Calculated properties

## Mg3Mn3Se4Te2 (P3m1)
AM05 results
remark: not the ground state; doubtful: it includes the strain energy of another functional's geometry
formation energy: -0.57 eV/atom

## MgGeN2 (R3m)
LDA results
remark: doubtful: it includes the strain energy of another functional's geometry
formation energy: -0.77 eV/atom

## MgYScCo2 (I-4m2)
HISS results
volume: 18.1 Å³/atom

## RuGe2 (C2/m), uniaxial strain ε = +1% along [100]
r2SCAN results
longest distance from Ge to its first shell of neighbours: 3.349 Å
mean transverse strain: -0.242 %

## TaRu5 (P-62m)
PBEsol results
remark: without LO-TO splitting
highest zone-center phonon frequency: 226 cm-1

## K5AuI2Br2 (Cm)
PBEsol results
highest zone-centre vibration of the computed cell: 132.4 cm⁻¹
energy of mixing from K5AuI4 and K5AuBr4 in the C2/m structure: 4.117 meV/atom
hole mass (harmonic mean over directions): 4.159 m_e

## NbVMo2 (Fm-3m)
HSE06 results
density of states within about 0.2 eV of the Fermi level: 0.523 states/eV per atom
mean Fermi velocity: 8.295 10⁵ m/s

## LiRuAs2O6 (R3)
PBEsol results
remark: not the ground state; doubtful: the gap is so narrow that the bands may be inverted
mean electron effective mass: 1.79 m_e

## Na2Pd3O4 (Immm), uniaxial strain ε = +1% along [001]
PBEsol results
volume: 12.2 Å³/atom

## Y2Si (R-3m)
rev-vdW-DF2 results
lowest optical phonon at the zone centre (negative if imaginary): 132.0 cm⁻¹

## w-BN
HSE06 results
calculated smallest direct gap: 9.932 eV
observed: BN (hexagonal layered, P63/mmc): smallest direct gap = 6.36 eV (film, 300 K, photocurrent excitation spectroscopy)

## Ag2Ga2S3Te (C2)
WC results
calculated smallest direct gap: 0.714 eV

## Sr3Ti2ZrO9 (P-3m1), -2.4% biaxial strain in the (0001) plane
G0W0+BSE results
binding energy of the lowest direct exciton: 0.517 eV
energy of the lowest bright exciton: 4.009 eV
refractive index at 589 nm with excitons: 2.224

## MnPtBr6 (R-3)
PBEsol results
remark: not the ground state; without LO-TO splitting
highest zone-center phonon frequency: 211 cm-1

## SnMoTe4 (Pmmn)
r2SCAN results
density of states within about 0.4 eV of the Fermi level: 0.544 states/eV per atom

## vacancy-ordered double perovskite Cs2HfBr6 (Fm-3m), on the lattice of Cs2HfCl6
PET-OMat-S (machine-learned potential) results
lowest optical phonon at the zone centre (negative if imaginary): 33.22 cm⁻¹

## La2InGa (P4/mmm)
SCAN results
density of states within about 0.2 eV of the Fermi level: 0.538 states/eV per atom
mean Fermi velocity: 3.885 10⁵ m/s

## PdAu2Sn4 (R-3m)
HSE06 results
lowest optical phonon at the zone centre (negative if imaginary): 16.74 cm⁻¹

## Ba2ZnAs2 (Ibam)
PET-MAD-S 1.6+D3(BJ) (machine-learned potential) results
volume: 29.9 Å³/atom
observed: volume = 30.14 Å³/atom (200 K, diffraction)

## AlAsGeSe (P3m1)
HSE06+D3 results
calculated smallest direct gap: 1.801 eV

## Cu2ZnGeTe4 (I-42m), +1.5% uniaxial strain along [100]
WC results
energy relative to the unstrained cell: 0.809 meV/atom
uniaxial stress, positive in tension: 0.648 GPa

## KRbPdH2 (Cmcm)
MACE-MPA-0 (machine-learned potential) results
transverse speed of sound in a polycrystal: 1.380 km/s
elastic Debye temperature: 162.8 K

## PbSi4GeC4 (Cm)
PBEsol results
formation energy: 0.32 eV/atom

## BaCuP (P6_3/mmc)
HSEsol results
remark: without LO-TO splitting
highest zone-center phonon frequency: 243 cm-1